Computed values

r2SCAN run on Mg2BiAsO6 [Cmcm] finished: density = 5.440 g/cm³, mean distance to the nearest neighbour = 1.861 Å, lattice constant a = 7.894 Å, lattice constant b = 12.28 Å, lattice constant c = 5.399 Å, mean distance from As to its 4 nearest neighbours = 1.681 Å
HISS run on ZrTiGe [P4/nmm] finished: density of states within about 0.4 eV of the Fermi level = 0.564 states/eV per atom
PBEsol run on NbTi2InB [P4/mmm], on the lattice of HfTi2InB finished: phonon-limited resistivity at 300 K = 82.4 μΩ cm
PBEsol run on In3P2Sb [I-4m2] (remark: without LO-TO splitting) finished: highest zone-center phonon = 299 cm⁻¹; vs measured: In3P2Sb (alloy, F-43m): highest zone-centre phonon 295 cm⁻¹ (film, room-temperature Raman scattering)
PET-OMat-S+D3(BJ) (machine-learned potential) run on tetrafluorosilane [I-43m, cubic], pressure: 2 GPa finished: volume = 13.8 Å³ per atom; vs measured: SiF4 (I-43m) at ambient pressure: volume 15.83 Å³/atom (diffraction)
HSE06 run on Pb2SnSTeSe [Imm2] finished: volume = 29.8 Å³ per atom
r2SCAN run on YScAl2N4 (yttrium scandium aluminum nitride) [P2/m, monoclinic], biaxial ε∥ = +3.6%, (001) plane finished: longest distance from N to its first shell of neighbours = 2.362 Å, strain normal to the (001) plane = -1.411 %
r2SCAN+rVV10 run on ZnMoO4 [I41/a] finished: formation energy = -1.95 eV per atom; vs measured: ZnMoO4 (P-1): formation enthalpy -1139.7 kJ/mol
PBEsol run on Hf-Ti-Zn compound HfTiZn2 [P4/mmm, tetragonal] (remark: doubtful: the cell and its end members may not have kept one structure) finished: energy of mixing from TiZn and HfZn in the P4/mmm structure = 25.75 meV/atom
rVV10 run on GaSeI [C2/m, monoclinic], at the lattice parameters of AlSeI (remark: without LO-TO splitting) finished: highest zone-center phonon = 261 cm⁻¹
PBEsol run on YAgOSe [P4/nmm, tetragonal] (remark: doubtful) finished: mean electronic relative permittivity = 8.320, long-wavelength refractive index (mean over directions) = 2.884
LDA run on CsTiO6I [P312, trigonal], biaxial ε∥ = -3%, (0001) plane finished: calculated smallest direct gap = 2.255 eV